crystal	symmetry	system	theory	remark	result	observed
Li3Sb	Pm-3m	(111) surface, 4.7 Å film	DFT-LDA	-	E_vac − E_VBM 4.4 eV	Li3Sb (α, Na3As type, P63/mmc): ionisation energy 3.9 eV (photoemissive threshold)
hexagonal germanium oxide(0001) slab	-	7.6 Å thick film	DFT (PBE)	-	calculated band gap E_g 2.7 eV	bulk GeO2 (hexagonal, quartz type, P3121): band gap 6.6 eV
ordered CdSe0.75S0.25	P-43m	neutral vacancy on the cadmium sublattice, 32-site supercell	DFT (PBE)	doubtful: the moment doesn't fit the electron count, so bands are partly filled on this k-mesh	total spin magnetic moment of the cell 0.886 μ_B; maximum site-projected spin moment 0.103 μ_B	-
GaAlNP(11-20) slab	P3m1	3.5 Å thick film	DFT (PBEsol)	-	E_vac − E_VBM 5.7 eV	-
rock-salt TiN	Fm-3m	(001) surface, 12.6 Å film	DFT (PBEsol)	-	mean NN distance 2.055 Å; extent of the slab's atomic coordinates along the surface normal 10.61 Å; shortest interatomic distance d_min 1.965 Å	-
Cd5Se4Te	I-4m2	Bi substituting for Se (site 2 of 2), 25% Bi	PBE+D3(BJ)	doubtful	total spin magnetic moment of the cell 0.341 μ_B; maximum site-projected spin moment 0.119 μ_B	-
BeCo	Pm-3m	-	TPSS	-	electronic DOS in a window of about ±0.4 eV centered on the Fermi energy 0.874 states/eV per atom; near-E_F spin polarization -40.04 %; maximum site-projected spin moment 0.348 μ_B	-
Mg5Zn2O7	C2/m	-	r2SCAN meta-GGA	-	E_form -2.6 eV/atom	-
calcium difluoride(1 1 1) slab	Fm-3m	9.4 Å thick film	DFT (PBEsol)	-	calculated band gap E_g 6.8 eV	bulk CaF2 (Fm-3m): band gap 12.0 eV
MoSSe	Cm	-	DFT-LDA	-	calculated direct band gap 1.379 eV	-
diamond cubic Si	Fd-3m	(001) surface, 5.4 Å film, hydrogen-capped	DFT (PBE)	-	E_vac − E_VBM 5.4 eV	-
MnP2SnSe5S	-	sheet	DFT-LDA	-	mean NN distance 2.272 Å; thickness between the outermost atoms 3.459 Å; unit-cell edge length a 6.423 Å; b 6.440 Å; mean S NN distance 2.040 Å; mean Se NN distance 2.210 Å	-
hafnium orthosilicate(0 1 0) slab	Cmmm	6.6 Å thick film	rSCAN	-	CBM depth below vacuum 5.0 eV	-
TiWTe8	P422	(100) surface, 6.4 Å film	DFT (PBEsol)	-	surface energy σ 0.2 J/m^2	-
AuGaAl(1 1 0) slab	P4mm	12.9 Å thick film	optB88-vdW	-	work function Φ 4.8 eV	-
reidite (zirconium orthosilicate)	-	(0 0 1) facet, 8.0 Å thick film	DFT (PBE)	-	calculated band gap E_g 4.1 eV	bulk ZrSiO4 (amorphous): band gap 6.0 eV
SnPt2S2TeSe3	-	sheet	MACE-MPA-0+D3(BJ) (machine-learned potential)	-	alloy formation energy referenced to the corresponding SnPt2S2Se4 and SnPt2S2Te4 sheets 4.746 meV/atom	-
CdSnCl4	C2/m	2D sheet, thickness of 2 layers	DFT-LDA	-	calculated direct band gap 3.142 eV	-
AuCu2AsS4	P-42m	phosphorus on the arsenic site, sublattice concentration 1/4	RPBE	doubtful	electronic DOS in a window of about ±0.4 eV centered on the Fermi energy 0.387 states/eV per atom	-
Co2PtNi2(11-20) slab	R3m	7.7 Å thick film	DFT (PBEsol)	-	magnetization M 1.1 Bohr magnetons per atom	-
CdSnSi2O6	C2/c	-	r2SCAN meta-GGA	-	E_form -2.3 eV/atom	-
HInO2(1 0 0) slab	Pmn21	9.9 Å thick film	r2SCAN meta-GGA	doubtful: it includes the strain energy of another functional's geometry	surface energy σ 1.4 J/m^2	-
nickel monosilicide(0 0 1) slab	Pmmn	9.4 Å thick film	DFT (PBE)	-	mean NN distance 2.303 Å; extent of the slab's atomic coordinates along the surface normal 7.721 Å; shortest interatomic distance d_min 2.265 Å	-
VCo2Al	Fm-3m	-	DFT (PBEsol)	-	atomic volume 11 Å^3/atom	-